ordered Cd0.4Hg0.6Se0.4Te0.1S0.5 (Pm) / DFT (r2SCAN) / formation energy referenced to the R3m phases of Cd2Hg3Se2Te3 and Cd2Hg3Se2S3 18.27 meV per atom
Pt5GaP (P4/mmm) / DFT (r2SCAN) / a 3.914 Å / lattice parameter c 6.887 Å; vs experiment: a = 3.9, c = 6.856 Å (tetragonal 1-5-1 layered structure, 300 K, synchrotron powder XRD)
TiNi2Al3 (P4/mmm), Mo substituting for Ti, 1 in 4 / DFT (PBEsol) / density of states within about 0.4 eV of the Fermi energy 0.509 states/eV per atom
K2MoO3S (C2/m), neutral sulfur vacancy defect (Vac_S), cell size N_atoms = 28 / r2SCAN+D3(BJ)-ATM / theoretical HOMO-LUMO gap 1.332 eV
LaYIr2P2O2 (P4mm) / HLE17 / density of states within about 0.4 eV of the Fermi energy 0.596 states/eV per atom
TiSb3P (Pm) / SevenNet-0 (machine-learned potential) / incompressibility 63 GPa
CaNi4Sn6 (001) surface (I-42m), 9.4 Å thick film / DFT (r2SCAN) / density of states within about 0.2 eV of the Fermi energy 0.464 states/eV per atom
Zr2PdAl3 (P63/mmc) / r2SCAN+D3(BJ)-ATM+SOC / density of states within about 0.4 eV of the Fermi energy 0.806 states/eV per atom
Cd4Zn3S7 (Imm2) / PET-MAD-S 1.6 (machine-learned potential) / incompressibility 66 GPa
TiMoC (11-20) surface (R3m), 7.5 Å thick film / hybrid DFT (HSE06) / theoretical VBM–CBM gap 0.00 eV
Ta6C3N (R3), carbon-site boron (B_C) (site 3 of 3), 1 out of 12 / DFT (r2SCAN) / substitution energy 0.44 eV
Ag2In3 (100) surface (C2/m), 9.0 Å thick film / DFT (r2SCAN) (remark: doubtful) / density of states within about 0.2 eV of the Fermi energy 0.368 states/eV per atom
YMnVSi2 (I-4m2), neutral antisite silicon on the manganese sublattice (Si_Mn), 25-atom cell, chemical potentials of the pure elements / DFT (PBEsol) (remark: doubtful) / ΔEf 0.11 eV
rhombohedral La2CoMnO6 (11-20) surface, 10.9 Å thick film / hybrid DFT (HSE06) / ionisation energy 5.98 eV
CaMnC2O6 (R-3), calcium-site silver (Ag_Ca), 1 out of 4 / WC / theoretical maximum gap around the Fermi energy 1.867 eV / theoretical HOMO-LUMO gap 0.000 eV
WNi4 (C2/m), nickel-site gold (Au_Ni), 1 out of 24 / DFT (PBEsol) / density of states within about 0.4 eV of the Fermi energy 0.970 states/eV per atom
HfTiTa2Ge2 (I4mm) / hybrid DFT (HSE06) / theoretical VBM–CBM gap 0.00 eV
Na3Ca2TaO6 (Fddd) / DFT (r2SCAN) / theoretical maximum gap around the Fermi energy 4.827 eV / theoretical HOMO-LUMO gap 4.827 eV
ordered K0.5Li0.5CuCl2 (I222), neutral chlorine vacancy defect (Vac_Cl), 32-atom cell, chemical potentials of the pure elements / PET-OMat-S (machine-learned potential) / ΔEf 3.62 eV
ordered LaIn0.2Al0.8 (P4/mmm), neutral aluminum vacancy defect (Vac_Al) (site 2 of 2), cell size N_atoms = 40 / hybrid DFT (HSE06) / density of states within about 0.4 eV of the Fermi energy 0.428 states/eV per atom
HfSeH2 (R3m), neutral hydrogen vacancy defect (Vac_H) (site 1 of 2), 32-atom cell, chemical potentials of the pure elements / BLYP (remark: doubtful: it includes the strain energy of another functional's geometry) / ΔEf 0.49 eV
Ga3Al4P6As (Cm), Si substituting for Ga (site 1 of 3), 1 in 9 / DFT (r2SCAN) / substitution energy 1.72 eV
RuPdGa2 (110) surface (Fm-3m), 10.7 Å thick film / r2SCAN+SOC (remark: doubtful: it includes the strain energy of another functional's geometry) / E_surf 1.21 J m⁻²
Ti3Mo2 (0001) surface (R-3m), 13.7 Å thick film / r2SCAN+SOC / E_vac − EF 3.67 eV
AsSe2 (C2/m), sheet, 3-layer slab / optB88-vdW / CBM depth below vacuum 4.30 eV
Y3Cu4Ga4 (Immm) / DFT (PBEsol) / density of states within about 0.4 eV of the Fermi energy 0.606 states/eV per atom
In3Se2S2 (010) surface (C2/m), 7.7 Å thick film / DFT (r2SCAN) / theoretical VBM–CBM gap 2.21 eV
YScCu2O4 (C2/m) / DFT (r2SCAN) / a 5.860 Å / b lattice parameter 3.383 Å / lattice parameter c 11.39 Å / calculated density 4.779 g/cm3 / mean distance to the closest neighbouring atom 1.917 Å / average nearest-neighbor distance around Y (CN = 6) 2.242 Å
FeIr3 (Pm-3m), iron-site indium (In_Fe), 1 out of 8 / TM (remark: doubtful) / density of states within about 0.4 eV of the Fermi energy 1.044 states/eV per atom / net spin magnetization integrated over the cell 21.28 μB / maximum site-projected spin moment 2.815 μB
ordered PbSn2Cd0.5Hg0.5Te4 (Fmmm) / DFT (r2SCAN) / average nearest-neighbor distance around Cd (CN = 6) 3.073 Å
HfPt2Se3Te3 (Cm), sheet, 2 layers / r2SCAN+D3(BJ) / CBM depth below vacuum 4.59 eV
Ti3Pt2NiSi3 (Imm2) / DFT (PBEsol) (remark: without LO-TO splitting) / highest phonon wavenumber at q = 0 (without LO–TO splitting) 384 1/cm